First-principles data

We ran SevenNet-0 (machine-learned potential) on rhombohedral In4CuNi2 (space group R-3m) (remark: without LO-TO splitting) and found that its maximum zone-center phonon frequency (no LO-TO splitting) is 219 1/cm.

When orthorhombic KCsS (space group Pnma) is calculated with r2SCAN meta-GGA, the formation energy per atom is -1.3 eV/atom.

We ran PET-MAD-S 1.6 (machine-learned potential) on HfZrIn6 (space group I4mm) and found that its atomic volume is 22 Å^3/atom.

We ran PET-OMat-S (machine-learned potential) on tetragonal PbRh2Cr (space group I4/mmm) (+2% isotropic strain within the (001) plane) and found that its E_strain is 4.486 meV per atom and its ⟨σ_∥⟩ (tension positive) is 2.088 GPa.

We ran DFT (PBEsol) on IrCo3 (space group Pm-3m) (on the lattice of IrPd3) and found that its mean Fermi velocity ⟨v_F⟩ is 2.530 10⁵ m/s, its spin polarisation in the vicinity of the Fermi level is -66.78 % and its highest spin magnetic moment among all atomic sites is 2.081 μB.

When rhombohedral ZrPbN2 (space group R-3m) (lattice fixed to that of CaZrN2) is calculated with HISS, the calculated energy band gap is 0.8 eV.

When tetragonal Rh5RuTi2 (space group I4/mmm) is calculated with PET-OMAD-S (machine-learned potential), the elastic stiffness constant C44 is 168.6 GPa, the Poisson's ratio (Hill) is 0.273, the polycrystalline P-wave velocity is 6.150 km s⁻¹, the v_t (polycrystal) is 3.436 km s⁻¹ and the θ_D from elastic constants is 476.1 K.

When Al5P4As (space group R-3m) is calculated with DFT (PBEsol), the bulk modulus is 104 GPa.

When hexagonal ScYCS (space group P63mc) is calculated with PET-OMAD-S (machine-learned potential), the atomic volume is 17 Å^3/atom.

We ran BEEF-vdW on TbPtBi (space group F-43m) and found that its calculated energy band gap is 0.0 eV.

When orthorhombic Al6AgCoRu2 (space group Amm2) is calculated with DFT-LDA (remark: doubtful: it includes the strain energy of another functional's geometry), the formation energy per atom is -0.5 eV/atom.

We ran r²SCAN+SOC on hexagonal Ga4TaZr (space group P6/mmm) and found that its atomic volume is 17 Å^3/atom.

When AlTi2C MAX phase (space group P63/mmc) (+1.5% isotropic strain within the (10-10) plane) is calculated with HSE06 hybrid DFT, the density of states within about 0.2 eV of the Fermi energy is 0.240 states/eV per atom, the E_strain is 6.913 meV per atom and the ⟨σ_∥⟩ (tension positive) is 5.132 GPa.

We ran SG4 on tetragonal Li8Pd (space group I4/mmm) and found that its formation energy per atom is -0.1 eV/atom.

We ran DFT (PBEsol) on monoclinic AgAu5Pd6 (space group P2/m) and found that its lowest zone-center optical phonon frequency (negative if imaginary) is 66.96 1/cm.

We ran PET-OMat-S (machine-learned potential) on hexagonal FeCo3 (space group P63/mmc) and found that its formation energy per atom is 0.0 eV/atom.

We ran DFT (PBEsol) on monoclinic Au6Si2O7 (space group P2/c) and found that its formation energy per atom is -0.8 eV/atom.

When tetragonal AlCu4Sc5 (space group P4/mmm) (+3% uniaxial strain parallel to [100]) is calculated with DFT (PBEsol), the density of states within about 0.2 eV of the Fermi energy is 0.710 states/eV per atom, the E_strain is 3.608 meV per atom and the stress along the uniaxial loading direction (positive for tension) is 2.173 GPa.

When rhombohedral Sr2SI2 (space group R-3m) is calculated with rVV10, the atomic volume is 37 Å^3/atom.

When PtAg3 (space group I4/mmm) is calculated with HSE06 hybrid DFT, the θ_D from elastic constants is 226.5 K.

We ran r2SCAN meta-GGA on wurtzite zinc telluride (space group P63mc) (-1.6% isotropic strain within the (10-10) plane) and found that its atomic volume is 28 Å^3/atom. When unstrained ZnTe (P63mc) is measured, the volume is 27.59 Å³/atom (diffraction).

We ran DFT (PBEsol) on Ti8N (space group P42/mnm) and found that its calculated energy band gap is 0.0 eV.

When trigonal Bi2Se (space group P-3m1) (under +2.25% shear between [11-20] and [1-100]) is calculated with rSCAN, the calculated energy band gap is 0.0 eV.

When trigonal V2MgSr3O9 (space group P-3m1) is calculated with PBE+U, the calculated band gap on the k-point mesh, which may exceed the true gap (0 if below 0.1 eV) is 1.42 eV.

When tetragonal silver aluminate (AgAlO2) (space group I-42d) is calculated with DFT-LDA, the atomic volume is 12 Å^3/atom. Experimentally, AgAlO2 (P63/mmc) has a volume of 11.09 Å³/atom (diffraction).

When tetragonal AlGaCu2Co2Ti2 (space group P-4m2) is calculated with SevenNet-l3i5 (machine-learned potential) (remark: doubtful: it relaxed to a cell whose proportions differ from the given one's by over 8%; without LO-TO splitting), the maximum zone-center phonon frequency (no LO-TO splitting) is 311 1/cm.

When D022-Al3Mg is calculated with HSEsol, the atomic volume is 17 Å^3/atom.

We ran revTPSS on tetragonal yttrium nickel borocarbide (YNi2B2C) (space group I4/mmm) (under +4.5% shear between [001] and [100]) and found that its density of states within about 0.2 eV of the Fermi energy is 0.499 states/eV per atom.

When tetragonal GaHg2NaO4 (space group I-42m) is calculated with HSE12, the calculated energy band gap is 1.6 eV.

We ran DD-r²SCANH on orthorhombic ThSeF2 (space group Pmmn) (lattice fixed to that of ThSF2) and found that its calculated energy band gap is 3.9 eV.

When trigonal TiPbAs2O8 (space group P-3) is calculated with optB86b-vdW (remark: doubtful), the m_e* is 2.51 mₑ.

We ran r²SCAN+rVV10 on NiPS3 (space group C2/m) (+2% uniaxial strain along [100]) and found that its calculated minimum direct energy gap is 1.595 eV. Experimentally, unstrained NiPS3 (C2/m) has a band gap of 1.6 eV.